Simulation summary

NiS2 [Pnnm], on the lattice of NiSe2
functional: LDA
average DOS within approximately ±0.2 eV of the Fermi level: 0.809 states/eV per atom

D03 Fe$_{3}$Ge, ε_[111] = +2.4%, uniaxial
functional: optB88-vdW
average DOS within approximately ±0.2 eV of the Fermi level: 0.816 states/eV per atom
average Fermi velocity: 2.661 10⁵ m/s
spin polarisation near the Fermi level: -22.67 %
maximum atom-resolved spin moment: 2.533 μ_B
total energy per atom referenced to zero strain: 5.775 meV/atom
tension-positive uniaxial stress: 6.369 GPa
lab value: unstrained Fe3Ge (Pm-3m): ordered moment = 2.2 μB (for Fe, by magnetisation measurements)

Mg$_{3}$VSe$_{4}$ [P$\bar{4}$3m]
functional: PBEsol
average DOS within approximately ±0.2 eV of the Fermi level: 0.729 states/eV per atom
spin polarisation near the Fermi level: 99.99 %
Hill-averaged shear modulus G$_{H}$: 6.81 GPa
VRH-averaged elastic modulus E: 18.53 GPa
elastic tensor component C$_{11}$: 34.46 GPa
elastic tensor component C$_{12}$: 15.85 GPa

AuV [Pmma], lattice fixed to that of VPt
functional: HSE06
average DOS within approximately ±0.2 eV of the Fermi level: 0.619 states/eV per atom
average Fermi velocity: 3.692 10⁵ m/s

HfZr2MoN4 [P3m1]
functional: HSE06
average DOS within approximately ±0.2 eV of the Fermi level: 0.342 states/eV per atom

ScMg$_{4}$Sr [F$\bar{4}$3m], +2.4% uniaxial deformation along [110], cell otherwise fixed
functional: r²SCAN+D3(BJ)
average DOS within approximately ±0.2 eV of the Fermi level: 0.743 states/eV per atom
total energy per atom referenced to zero strain: 3.292 meV/atom
tension-positive uniaxial stress: 1.612 GPa

Ga$_{2}$Co [P4/mmm], biaxial ε$_{∥}$ = +2%, (110) plane
functional: r2SCAN
average DOS within approximately ±0.2 eV of the Fermi level: 0.519 states/eV per atom
average Fermi velocity: 5.431 10⁵ m/s
Drude ħω_p (rms average over x, y and z): 5.811 eV
orientationally averaged ρλ figure of merit: 9.582 10⁻¹⁶ Ω m²
total energy per atom referenced to zero strain: 8.622 meV/atom
average in-plane normal stress (+ tensile, − compressive): 4.628 GPa

TiZr2Si2 [P4/mbm]
functional: HSE06
average DOS within approximately ±0.2 eV of the Fermi level: 0.646 states/eV per atom